Computed values

When the Ni-Co-Al compound NiCo2Al6 in P4/mmm (P = 4 GPa) is calculated with DFT-LDA, the volume is 13.9 Å³/atom. We ran PET-MAD-S 1.6 (machine-learned potential) on Zr2InC MAX phase in P63/mmc (-1% biaxial strain in the (0001) plane) and found that its volume is 18.2 Å³/atom. We ran r2SCAN+rVV10 on Mg2GeSiO6 in R3 and found that its volume is 9.2 Å³/atom. We ran PET-OMAD-S+D3(BJ) (machine-learned potential) on theta-Al2O3 (P = 2.5 GPa) and found that its volume is 9.2 Å³/atom. As measured, Al2O3 (C2/m) at ambient pressure has a volume of 9.37 Å³/atom (diffraction). When PbSnSSe in P4/mmm (under uniaxial strain of -1% in the [110] direction) is calculated with DFT-LDA, the volume is 25.2 Å³/atom. We ran PET-OMAD-S (machine-learned potential) on SiGe2 in P-3m1 and found that its volume is 21.7 Å³/atom. When NbSiC2 in P3m1 (ordered P3m1 structure with 38% unlike-atom pairs) is calculated with GGA-PBE, the volume is 12.4 Å³/atom. We ran PET-OMat-S (machine-learned potential) on scheelite HfGeO4 and found that its volume is 10.5 Å³/atom. Experimentally, it has a volume of 10.34 Å³/atom (diffraction). When TaNb3C4 (tantalum niobium carbide) in Cmmm is calculated with MACE-MPA-0 (machine-learned potential), the volume is 11.4 Å³/atom. When ε-Ag3Sn ((001) biaxial strain, ε = +0.75%) is calculated with GGA-PBE, the volume is 19.5 Å³/atom. In the lab, unstrained Ag3Sn (Pmmn) shows a volume of 18.49 Å³/atom (diffraction). When RuCoNi2Al5 in Pmm2 (at 8 GPa) is calculated with SevenNet-0 (machine-learned potential), the volume is 14.0 Å³/atom. When PbAl2ZrO6 (lead aluminum zirconium oxide) in R32 is calculated with GGA-PBE, the volume is 10.8 Å³/atom. When Ta2Nb2MoRuN6 in P-6 is calculated with r²SCAN, the volume is 11.3 Å³/atom. We ran revTPSS on wurtzite CdS ((0001) biaxial strain, ε = -2.4%) and found that its volume is 25.2 Å³/atom. Experiment gives unstrained CdS (P63mc) a volume of 25.12 Å³/atom (diffraction). When YInN2 (yttrium indium nitride) in P4/mmm is calculated with r²SCAN, the volume is 13.8 Å³/atom. When CoNi3Si4 (cobalt nickel silicide) in R3 (under uniaxial strain of -1% in the [0001] direction) is calculated with GGA-PBEsol, the volume is 10.9 Å³/atom.